Within vdW-DF-cx, Ni$_{2}$VGa (space group No. 225) is found to have a cell length a of 5.737 Å. Experimentally, it has a = 5.806 Å (diffraction).
Within r2SCAN, Heusler Rh$_{2}$CuSn (space group No. 225) is found to have a cell length a of 6.158 Å. As measured, it has a = 6.146 Å (Heusler).
Within PBE0, cementite (Fe3C) (space group Pnma) is found to have a cell length a of 5.273 Å, a lattice parameter b of 6.448 Å and a unit-cell edge length c of 4.743 Å. Measurements on Fe3C (Pnma) find a = 5.084, b = 6.738, c = 4.514 Å (60 K, diffraction, on the paper's own axes).
Within HSE06, pyrochlore yttrium dititanate is found to have a cell length a of 10.067 Å. When it is measured, a = 10.089 Å (powder X-ray diffraction).
zirconium tin carbide MAX phase (space group No. 194) was studied in PBE, where its cell length a equals 3.373 Å and its unit-cell edge length c equals 14.748 Å. Experiment gives it a = 3.36, c = 14.6 Å.
Within rVV10, alpha-diantimony tetroxide is found to have a cell length a of 5.574 Å, a lattice parameter b of 4.916 Å and a unit-cell edge length c of 11.977 Å. Experiment gives it a = 5.456, b = 4.814, c = 11.787 Å (diffraction, on the paper's own axes).
Within revTPSS, rock salt barium telluride (space group No. 225) is found to have a cell length a of 7.038 Å. Experiment gives it a = 7.004 Å (cubic, 298 K).
Within revPBE+D3, L21 Pd$_{2}$ZrAl is found to have a cell length a of 6.347 Å. Experimentally, Pd2ZrAl (Fm-3m) has a = 6.39 Å (L2_1, polycrystal, powder XRD Rietveld).
Within optB86b-vdW, La$_{3}$Te$_{4}$ (space group No. 220) is found to have a cell length a of 9.614 Å. In the lab, La3Te4 (I-43d) shows a = 9.628 Å (diffraction).
Within optB88-vdW, zircon-type lutetium orthophosphate is found to have a cell length a of 6.826 Å and a unit-cell edge length c of 6.003 Å. As measured, it has a = 6.792, c = 5.955 Å (zircon).
ZrSnS$_{3}$ (space group No. 62) was studied in revPBE (remark: it relaxed far from the starting structure), where its cell length a equals 10.953 Å, its lattice parameter b equals 3.764 Å and its unit-cell edge length c equals 17.812 Å. Experimentally, ZrSnS3 (Pnma) has a = 9.188, b = 3.717, c = 13.839 Å (diffraction, on the paper's own axes).
Within vdW-DF3-opt2, CdCl2-type nickel(II) iodide is found to have a cell length a of 3.915 Å and a unit-cell edge length c of 18.877 Å. In experiments on it, a = 3.892 Å (CdCl2 type).